Compound; Symmetry; Case; Theory; Remark; Result; measured
HfInNbZn; P4mm, no. 99; -; RPA@r2SCAN; -; ΔHf -0.10 eV atom⁻¹; -
CdF6KSc; P312, no. 149; -; r2SCAN+SOC; -; volume per atom 17.3 Å³ per atom; -
LaP2Sc; P4/mmm, no. 123; -; HSE; -; "density of states within about 0.2 eV of the Fermi energy 0.051 states/eV per atom; Hill shear modulus 55.43 GPa; Hill-averaged Young's modulus 136.2 GPa; C11 153.8 GPa; C12 67.53 GPa; C13 29.64 GPa"; -
LiS2Y; P2/m, no. 10; -; HSE; -; calculated bandgap 3.25 eV; -
ordered Na0.5Li0.5AuF4; C2/m, no. 12; -; GGA-PBEsol; -; "Hill shear modulus 9.31 GPa; Hill-averaged Young's modulus 25.20 GPa; highest Gamma-point phonon wavenumber of the calculated cell 596.6 cm⁻¹; ν (Hill average) 0.352; polycrystalline longitudinal elastic wave velocity vl 2.723 km s⁻¹; S-wave velocity of the polycrystalline material 1.300 km s⁻¹"; -
Ba2F6Pb; Immm, no. 71; under biaxial strain of +1.6% in the (010) plane, other dimensions fixed; HSE06+BSE; -; "ground-state direct-exciton binding energy 1.501 eV; photon energy of the first optically allowed exciton resonance 5.126 eV; refractive index at 589 nm including excitonic effects 1.710"; -
CsFI; I4/mmm, no. 139; -; DFT-LDA; -; electron effective mass m* 0.79 mₑ; -
B5N3Sb2; Imm2; -; r²SCAN; -; "D_calc 5.068 g/cm³; mean nearest-neighbour distance 1.720 Å; lattice parameter along the a axis 2.766 Å; unit-cell parameter b 21.36 Å; length of lattice vector c 3.766 Å; avg. NN distance at the Sb site (4 neighbors) 2.484 Å"; -
reidite-type hafnium silicate; -; under biaxial strain of +2.4% in the (110) plane, other dimensions fixed; GGA-PBEsol; without LO-TO splitting; ω_max(Γ) 837 cm⁻¹; unstrained HfSiO4 (I41/amd): highest zone-centre phonon = 1022 cm⁻¹ (powder, Raman spectroscopy)
ordered BeHg0.5Zn1.5Te3; P3m1, no. 156; -; GGA-PBEsol; without LO-TO splitting; ω_max(Γ) 482 cm⁻¹; -
ordered YFe2Si1.5Ge0.5; Amm2, no. 38; under biaxial strain of +2.4% in the (001) plane, other dimensions fixed; HSE; -; calculated bandgap 0.00 eV; -
Al5NiPt4; P4/mmm, no. 123; -; DFT-LDA; doubtful: it includes the strain energy of another functional's geometry; ΔHf -0.88 eV atom⁻¹; -
NbMo3; Fm-3m; -; PET-OMat-S (machine-learned potential); -; "polycrystalline longitudinal elastic wave velocity vl 6.044 km s⁻¹; S-wave velocity of the polycrystalline material 3.088 km s⁻¹; Debye temperature from elastic wave velocities 405.9 K"; -
Mo3TaTi; Fmm2, no. 42; -; GGA-PBEsol; -; volume per atom 15.8 Å³ per atom; -
AgAl6; C2/m, no. 12; -; r²SCAN; -; density of states within about 0.2 eV of the Fermi energy 0.366 states/eV per atom; -
FeInRh2; P4/mmm, no. 123; at 3 gigapascals; r²SCAN; -; calculated bandgap 0.00 eV; -